DFT results

HSE06 gives Ni3AgAl4 in P4/mmm a theoretical band gap of 0.00 eV.

HSEsol predicts that LiMgInO3 in Imm2 has a theoretical band gap of 4.13 eV.

r2SCAN predicts that the (100) surface of SrCaCr₂O₈ in I4̄m2 (7.4 Å thick layer) has a theoretical band gap of 2.93 eV.

HSE06 predicts that the (100) surface of Y₄SiSe₃ in I4/mmm (5.7 Å thick layer) has a theoretical band gap of 0.00 eV.

B3PW91 gives CdHgS₂ in Fdd2 a theoretical band gap of 1.54 eV.

HSE06 predicts that K3NbSe2Te2 in Fmm2 has a theoretical band gap of 2.00 eV.

WC predicts that the (110) surface of Cs₂KIrF₆ in Fm3̄m (12.8 Å thick layer) has a theoretical band gap of 1.90 eV.

Experimentally, bulk CdSnO3 (perovskite) has a band gap of 3.0 eV. HSEsol predicts that the (010) surface of cadmium metastannate (CdSnO₃) in P2₁/m (8.1 Å thick layer) has a theoretical band gap of 2.20 eV.

r²SCAN+rVV10+SOC predicts that a sheet of HfTaSe2Te2 in P2/m (3 layers) has a theoretical band gap of 0.00 eV.

HSE06 gives MgPd₂Zn₅ in C2/m a theoretical band gap of 0.00 eV.

When MgZn2O3 (alloy, P63mc) is measured, the band gap is 3.99 eV (film, optical transmission). HSE06 gives the (100) surface of MgZn₂O₃ in Pmn2₁ (9.7 Å thick layer) a theoretical band gap of 3.27 eV.

HISS+SOC gives the (010) surface of Ga₂AlAs₃ in Cc (3.5 Å thick layer) a theoretical band gap of 3.08 eV.

r2SCAN gives the (100) surface of Co3PtNi2 in C2/m (11.4 Å film) a theoretical band gap of 0.00 eV.

HSE03 gives Ba₂GeO₂Te₂ in P2₁/m a theoretical band gap of 1.31 eV.

HSE06+D3 predicts that Ga₃TeSeS in Cm has a theoretical band gap of 1.80 eV.

r2SCAN predicts that the (112̄0) surface of InAlO₃ in R3c (10.3 Å thick layer) has a theoretical band gap of 2.44 eV.